Task: estimate the PET-MAD-S 1.6 (machine-learned potential) result for ordered Cd0.2Hg0.8Te (space group R3m, No. 160).
Answer: bulk modulus 38 GPa

Task: estimate the GGA-PBEsol result for KHgF (space group P4/nmm).
Answer: lowest zone-centre optic mode frequency (negative when imaginary) 20.44 cm^-1, ⟨ε_∞⟩ 6.181 and n_avg (long-wavelength limit, mean over directions) 2.486

Q: What does PET-MAD-S 1.6 (machine-learned potential) give for VRu2Zn (space group P4/mmm, No. 123) (-0.5% uniaxial strain along [110])?
A: The ΔE vs. the undeformed cell is 0.309 meV/atom and the uniaxial tensile stress (negative in compression) is -1.363 GPa.

Task: estimate the SCAN+rVV10 result for Cd2Ga2O5 (space group R3m).
Answer: computed direct band gap 0.288 eV

Task: estimate the r2SCAN+D3(BJ) result for Ti3SO5 (space group P31m, No. 157).
Answer: density ρ 3.392 g/cc, mean distance to the closest neighbouring atom 2.009 Å, lattice parameter a 5.259 Å, unit cell dimension c 5.225 Å, S–neighbour distance averaged over the 3 closest atoms 2.424 Å and O–neighbour distance averaged over the 3 closest atoms 1.963 Å

Task: estimate the r²SCAN result for Be2PN3 (space group Cmc21) (+1.5% uniaxial strain along [001], other dimensions held).
Answer: lowest zone-centre optic mode frequency (negative when imaginary) 329.7 cm^-1, ⟨ε_∞⟩ 4.364 and n_avg (long-wavelength limit, mean over directions) 2.089

Q: What does LDA give for NiAlAs (space group F-43m, No. 216) (on the lattice of NiAlP)?
A: The lowest zone-centre optic mode frequency (negative when imaginary) is 258.6 cm^-1.

Q: What does GGA-PBEsol give for defect chalcopyrite CdAl2Se4 (space group I-4) (on the lattice of MgAl2Se4)?
A: The computed band gap is 2.06 eV.
Measurements on unstrained CdAl2Se4 (I-4) find a band gap of 3.08 eV (13 K, optical energy gap).

Task: estimate the rVV10 result for Pb2SnBr6 (space group R-3m, No. 166).
Answer: lowest zone-centre optic mode frequency (negative when imaginary) 17.06 cm^-1

Q: What does SCAN give for Ti2NiPt (space group P4mm, No. 99) (remark: doubtful: it includes the strain energy of another functional's geometry)?
A: The heat of formation is -0.66 eV per atom.

Q: What does r²SCAN give for Rh2LiSi2 (space group P4/mbm) (remark: doubtful)?
A: The ρ_ph(300 K) in the ab plane is 24.02 μΩ·cm, the phonon-limited resistivity along the c axis at 300 K is 24.80 μΩ·cm and the electron-phonon coupling strength λ is 0.361.

Task: estimate the LDA result for CaY2SnO6 (space group R3, No. 146) (+4.5% biaxial strain in the (10-10) plane, other dimensions held).
Answer: ΔE vs. the undeformed cell 48.02 meV/atom and ⟨σ_∥⟩ (tension positive) 11.56 GPa

Q: What does GGA-PBEsol give for TaMo6 (space group R-3m, No. 166)?
A: The lowest zone-centre optic mode frequency (negative when imaginary) is 156.5 cm^-1.

Q: What does AM05 give for In2GaAs2Bi (space group Cm, No. 8)?
A: The computed band gap is 0.00 eV.

Task: estimate the BEEF-vdW result for ordered LaRu2Si1.5Ge0.5N (space group Amm2, No. 38) (remark: doubtful: the cell and its end members may not have kept one structure).
Answer: ΔH_mix relative to LaRu2Si2N (I4/mmm) and LaRu2Ge2N (I4/mmm) 2.717 meV/atom

Q: What does r²SCAN give for ordered Hf0.75Zr1.25Al (space group Cm, No. 8)?
A: The heat of formation is -0.25 eV per atom.

Task: estimate the r2SCAN+rVV10 result for As2Se3 (space group C2/m, No. 12) (+3% uniaxial strain along [100]).
Answer: computed direct band gap 0.823 eV
Experiment gives unstrained As2Se3 (phase not stated) a smallest direct gap of 2.0 eV (single crystal, 300 K, optical absorption).

Q: What does GGA-PBEsol give for ZnAl2O4 spinel (-1.5% uniaxial strain along [111]) (remark: without LO-TO splitting)?
A: The maximum zone-center phonon frequency (no LO-TO splitting) is 759 cm^-1.
In the lab, unstrained ZnAl2O4 (Fd-3m) shows a highest zone-centre phonon of 758 cm⁻¹ (single crystal, Raman).

Task: estimate the HSE result for Rb2SrSnTe4 (space group I-42m, No. 121).
Answer: lattice parameter a 8.923 Å, unit cell dimension c 8.076 Å, density ρ 4.585 g/cc and mean distance to the closest neighbouring atom 3.063 Å

Task: estimate the PBEsol+DMFT result for MgCr2O5 (space group Cmcm).
Answer: largest persistent d-electron local moment in the paramagnet 1.857 μ_B and largest instantaneous d-shell magnetic moment 2.305 μ_B

Task: estimate the GGA-PBEsol result for BeHg2ZnTe4 (space group R3m, No. 160) (+2.4% biaxial strain in the (10-10) plane) (remark: without LO-TO splitting).
Answer: maximum zone-center phonon frequency (no LO-TO splitting) 441 cm^-1

Task: estimate the r2SCAN+D3(BJ) result for Ti3Se2S4 (space group C2/m, No. 12).
Answer: lattice parameter a 5.970 Å, cell length b 10.34 Å, unit cell dimension c 5.854 Å, density ρ 3.951 g/cc, mean distance to the closest neighbouring atom 2.436 Å and conventional-cell β 90.69 deg

Task: estimate the rSCAN result for ZrPtZn2 (space group F-43m).
Answer: N(E) within ~0.2 eV of E_F 0.390 states/eV per atom and avg. Fermi velocity v_F 3.786 10⁵ m/s

Task: estimate the PET-MAD-S 1.6 (machine-learned potential) result for BaLaPd2P2 (space group P-3m1) (remark: without LO-TO splitting).
Answer: maximum zone-center phonon frequency (no LO-TO splitting) 225 cm^-1